Simulation summary

Task: estimate the revPBE0 result for Bi2O2Se in I4/mmm, #139 (-0.8% uniaxial strain parallel to [100]).
Answer: calculated band gap 1.84 eV

Task: estimate the DFT-r2SCAN result for Cs4CdZnGe2 in C2/m, #12 ((001) biaxial strain, ε = +1.5%).
Answer: lattice constant a 8.285 Å, lattice constant b 11.86 Å, lattice constant c 6.652 Å, density 4.342 g/cm³, mean distance to the nearest neighbour 3.175 Å and shortest distance from Ge to its first shell of neighbours 2.419 Å

Q: What does DFT-PBEsol give for TaRuCoGa in F-43m?
A: The volume is 13.7 Å³ per atom.

Task: estimate the DFT-HSE06 result for CsKI2O6 in Pm, #6.
Answer: shortest distance from K to its first shell of neighbours 2.925 Å and longest distance from K to its first shell of neighbours 3.731 Å

Q: What does SevenNet-0 (machine-learned potential) give for CoPt7 in I4/mmm (-0.8% biaxial strain in the (001) plane)?
A: The energy relative to the unstrained cell is 0.883 meV/atom and the mean in-plane stress, positive in tension is -1.099 GPa.

Task: estimate the DFT-r2SCAN result for wolframite-type NiWO4 (AFM ↑↓↑↓).
Answer: largest spin moment on one atom 1.637 μB and energy relative to the parallel start -5.483 meV per Ni atom
Experimentally, NiWO4 (P2/c) has an ordered moment of 2.25 μB (single crystal, for Ni, single-crystal neutron diffraction).

Q: What does HSE06+D3(BJ) give for ZrTi4S10 in P-3m1, #164?
A: The calculated band gap is 0.83 eV.

Task: estimate the DFT-PBEsol result for GaAl2As3 in P3m1, #156.
Answer: transverse speed of sound in a polycrystal 3.104 km/s and elastic Debye temperature 362.1 K